| compound | space group | case | method | remark | mean atomic volume [Å³ per atom] | lab value |
|---|---|---|---|---|---|---|
| TiMoN2 | P-3m1, trigonal | - | MACE-MPA-0 (machine-learned potential) | - | 10 | - |
| Cs2AgScCl6 | P-3m1 | - | PET-OMat-S (machine-learned potential) | - | 32 | - |
| SiGe | Cm, monoclinic | - | GFN1-xTB (tight binding) | - | 23 | - |
| ScZnGaO4 | R3m | - | PBEsol | - | 11 | - |
| BaHg | Pm-3m | -1% biaxial strain in the (001) plane | optB86b-vdW | - | 34 | - |
| Bi2TeI | R-3m, rhombohedral | ε_biax = -3.6% in the (0001) plane | PBE+D3 | - | 38 | - |
| WSSe | P-3m1, trigonal | - | PBE+rVV10L | - | 20 | - |
| Hf2CrN3 | P-3m1, trigonal | - | PBE | not the ground state | 11 | - |
| CoTi2Al | R3m, rhombohedral | - | EAM (force field) | doubtful: it relaxed to a cell whose proportions differ from the given one's by over 8% | 16 | - |
| Ta2N | P-3m1 | - | PBEsol | - | 13 | - |
| AuGa8Sb | C222, orthorhombic | - | PBE | - | 21 | - |
| ThSi | P63/mmc, hexagonal | under uniaxial strain of +1.5% in the [0001] direction | LDA | - | 32 | unstrained ThSi (Pnma): volume = 24.08 Å³/atom (diffraction) |
| Pb3S2Se | I4/mmm, tetragonal | - | TPSS | - | 28 | - |
| ScAlN2 | R-3m, rhombohedral | - | PBEsol | - | 10 | - |
| CdZnS2 | P3m1, trigonal | ε_biax = -2.4% in the (10-10) plane | PBE | - | 22 | - |
| HfZr2O6 | P-3m1, trigonal | at 8 GPa | PBEsol | - | 10 | - |